First-principles data

With DFT (PBEsol), we obtain for CoNiPt4 [No. 123] (superlattice period 1 + 1) a calculated band gap of 0.00 eV.
With hybrid DFT (HSE06), we obtain for BaSrCaMgCd2Sb2As2 [Cm] (1 + 1 superlattice) a volume of 28.9 Å³/atom.
With hybrid DFT (HSE06), we obtain for Ti4AlGaO2 [P-3m1] (2 + 2 superlattice) a volume of 12.6 Å³/atom.
With r²SCAN+rVV10, we obtain for Cu3Au-type Ir3Ti an energy of formation of -0.78 eV/atom.
With PET-OMat-S (machine-learned potential), we obtain for Al2Ni3Ta [No. 123] a shear modulus (Hill average) of 65.94 GPa, a Young's modulus (Hill average) of 175.5 GPa, an elastic constant C11 of 216.0 GPa, an elastic constant C12 of 154.1 GPa, an elastic constant C13 of 151.2 GPa and an elastic constant C33 of 211.5 GPa.
Calculations on YScC3N6 [Cm] (1 + 1 superlattice) with DFT (PBEsol) yield a median energy of the optical transitions of 5.997 eV.
Calculations on ordered MgS0.25Se0.75 [No. 121] with PET-OMAD-S+D3(BJ) (machine-learned potential) yield a volume of 24.4 Å³/atom.
In experiments on Cu3Sn (Cmcm), the volume is 14.29 Å³/atom (293 K, diffraction). Calculations on Cu3Sn [No. 194] with SCAN+rVV10 yield a volume of 13.7 Å³/atom.
Calculations on PdPtNi2Ge2 [P21/m] (2 + 2 superlattice) with DFT (r2SCAN) yield an energy of formation of -0.42 eV/atom.
With rSCAN, we obtain for MoPt2-type Pt2V a density of states within about 0.4 eV of the Fermi level of 0.682 states/eV per atom.
With RPA@r²SCAN, we obtain for In2Ru [No. 123] an energy of formation of -0.12 eV/atom.
With r²SCAN+rVV10, we obtain for Cd3Hg3S4Se2 [No. 1] (superlattice period 1 + 1) an onset of strong absorption (10 per μm) of 2.034 eV, a reflectance at 589 nm of 23.73 %, a refractive index at 589 nm of 2.797, an extinction coefficient at 589 nm of 0.501, a refractive index at 193 nm of 1.897 and an extinction coefficient at 193 nm of 1.739.
Calculations on V6GaIr [F4132] (2 + 2 superlattice) with DFT (PBEsol) yield an energy of formation of -0.36 eV/atom.
Calculations on ordered Hf0.5Ti0.5Ag [No. 25] (superlattice period 3 + 3) with DFT (r2SCAN) yield a density of 10.16 g/cm³, a mean distance to the nearest neighbour of 2.823 Å, a lattice constant a of 3.331 Å, a lattice constant b of 10.01 Å, a lattice constant c of 6.505 Å and a mean distance from Ti to its 12 nearest neighbours of 2.979 Å.
With DFT (r2SCAN), we obtain for ordered Rb0.5K0.5O [No. 39] (superlattice period 1 + 1) a volume of 20.5 Å³/atom.
Calculations on PtAuNiGa [P4/nmm] (1 + 1 superlattice) with DFT (PBEsol) yield a density of states within about 0.4 eV of the Fermi level of 0.661 states/eV per atom, a shear modulus (Hill average) of 50.10 GPa, a Young's modulus (Hill average) of 138.5 GPa, a Poisson's ratio (Hill average) of 0.382, a longitudinal speed of sound in a polycrystal of 4.137 km/s and a transverse speed of sound in a polycrystal of 1.807 km/s.
Calculations on Co4NiPdZr4 [No. 47] (superlattice period 1 + 1) with DFT (PBEsol) yield a volume of 15.1 Å³/atom.
With DFT (PBEsol), we obtain for AgCuIn2 [No. 187] an energy of formation of 0.09 eV/atom.
Calculations on Au2GeTe4Zn [No. 82] with DFT (PBEsol) yield an energy of formation of -0.09 eV/atom.
Calculations on As2CCsK [No. 8] (superlattice period 1 + 1) with AM05 (remark: doubtful: it includes the strain energy of another functional's geometry) yield an energy of formation of 0.07 eV/atom.
Calculations on CdZn2Bi2 [P-3m1] with rSCAN yield a density of states within about 0.4 eV of the Fermi level of 0.307 states/eV per atom.
Calculations on S4VW [No. 35] with PBEsol+DMFT yield a calculated band gap of 0.00 eV.
With DFT (LDA), we obtain for Ba2O6PbSn [No. 123] (superlattice period 1 + 1) a density of states within about 0.4 eV of the Fermi level of 0.348 states/eV per atom.
As measured, TaC (phase not stated) has a formation enthalpy of -144.1 kJ/mol (single crystal, 298.15 K, extrapolated to x = 1 from TaC_x data, oxygen bomb calorimetry). With DFT (PBEsol), we obtain for WC-type TaC [P-6m2] an energy of formation of -0.24 eV/atom.